Task: estimate the DFT-PBEsol result for Cd substituting for Sn (site 2 of 3) in Ba2Rh3IrSn4 (P-4m2) (1 in 16).
Answer: average DOS within approximately ±0.4 eV of the Fermi level 0.597 states/eV per atom

Task: estimate the DFT-HSE06 result for the (100) surface of BaCa (P4/nmm) (11.7 Å film).
Answer: average DOS within approximately ±0.2 eV of the Fermi level 1.009 states/eV per atom

Task: estimate the r2SCAN+D3(BJ) result for Br_Se (6-fold site) in Sb2SeTe2 (P-1, triclinic) (substituted fraction x = 1/6).
Answer: substitution energy E_sub 0.03 eV

Q: What does DFT-HSE06 give for KNaZnSe2 (C2/c)?
A: The theoretical smallest valence-to-conduction band gap at the same k-point is 2.793 eV and the hole effective mass mh* harmonically averaged over directions is 0.954 m₀.

Task: estimate the DFT-PBEsol result for NbTa2VC4 (R-3m, rhombohedral).
Answer: average DOS within approximately ±0.4 eV of the Fermi level 0.384 states/eV per atom

Task: estimate the DFT-PBEsol result for Cu2Pd3W (P4/mmm, tetragonal).
Answer: lowest optical phonon frequency at Γ (imaginary shown as negative) 81.85 1/cm

Q: What does DFT-r2SCAN give for Rh_Ta in lanthanum orthotantalate (Cmc2_1, orthorhombic) (substituted fraction x = 1/4) (remark: doubtful: it includes the strain energy of another functional's geometry)?
A: The substitution energy E_sub is 9.22 eV.

Q: What does DFT-r2SCAN give for Mg2Cd2HgS5 (P1)?
A: The unit-cell edge length a is 4.110 angstrom, the cell length b is 5.778 angstrom and the length of lattice vector c is 10.85 angstrom.

Q: What does OFR2 give for Pb substituting for Si (site 3 of 3) in Fe11Si5 (Pm-3m) (1 in 10)?
A: The average DOS within approximately ±0.4 eV of the Fermi level is 0.764 states/eV per atom, the DOS spin polarization near EF is 38.26 %, the M_tot per cell is 25.19 μB and the highest spin moment of any atom is 2.648 μB.

Task: estimate the WC result for a neutral Ba vacancy (site 1 of 2) in Ba3NiSb2O9 (P-3m1) (30-atom cell).
Answer: M_tot per cell 6 μB and highest spin moment of any atom 1.777 μB

Q: What does DFT-r2SCAN give for NiTiSi4 (C2/m, monoclinic)?
A: The average DOS within approximately ±0.4 eV of the Fermi level is 0.299 states/eV per atom.

Q: What does DFT-PBEsol give for BiPd4Pt4 (100) (I4/mmm, tetragonal) (t_film = 16.9 Å)?
A: The average DOS within approximately ±0.2 eV of the Fermi level is 1.160 states/eV per atom.

Task: estimate the HSEsol result for InAg6Ni3Sb (Cm, monoclinic).
Answer: average DOS within approximately ±0.4 eV of the Fermi level 0.304 states/eV per atom

Q: What does WC give for scandium sesquitelluride (R-3, rhombohedral)?
A: The volume per atom is 29.1 A^3/atom.
Measurements on Sc2Te3 (Fddd) find a volume of 29.41 Å³/atom (298 K, diffraction).

Q: What does DFT-PBEsol give for the (11-20) surface of Cu3Al (P3m1) (4.0 Å film)?
A: The average DOS within approximately ±0.2 eV of the Fermi level is 0.487 states/eV per atom.

Task: estimate the DFT-r2SCAN result for Bi substituting for Se (next to 3 Cd and 3 Mg) in MgCd2SSe2 (P3m1) (1 in 18) (remark: doubtful: the moment doesn't fit the electron count, so bands are partly filled on this k-mesh).
Answer: M_tot per cell 0.778 μB and highest spin moment of any atom 0.218 μB

Q: What does mBEEF give for Zr2SSe3 (Pmn21) (remark: doubtful)?
A: The CBM effective mass is 0.67 m₀.

Task: estimate the AK13 result for Fe substituting for Co (site 2 of 2) in Co2B2O5 (P-1) (1 in 8).
Answer: M_tot per cell 25 μB and highest spin moment of any atom 3.732 μB

Task: estimate the PET-MAD-S 1.6 (machine-learned potential) result for Ni2LaSi2 (P4/nmm, tetragonal).
Answer: volume per atom 16.0 A^3/atom

Task: estimate the PET-MAD-S 1.6 (machine-learned potential) result for AuCuSnBi (P3m1).
Answer: volume per atom 22.1 A^3/atom

Q: What does DFT-HSE06 give for ordered In0.5Al0.5S (Pnma, orthorhombic)?
A: The theoretical largest spacing between adjacent energy levels near the Fermi level is 1.373 eV and the theoretical energy gap between occupied and unoccupied states is 1.373 eV.

Q: What does DFT-PBEsol give for the (010) surface of Hg3ZnS4 (Cm) (8.1 Å film)?
A: The ionization potential (IP) is 5.69 eV.

Q: What does DFT-r2SCAN give for Sn2Ca4N (001) (I4_1/amd, tetragonal) (t_film = 14.3 Å)?
A: The average DOS within approximately ±0.2 eV of the Fermi level is 0.683 states/eV per atom.

Q: What does DFT-r2SCAN give for Nb_Ti in Pt7Ti (C2/m, monoclinic) (substituted fraction x = 1/4)?
A: The average DOS within approximately ±0.4 eV of the Fermi level is 0.791 states/eV per atom.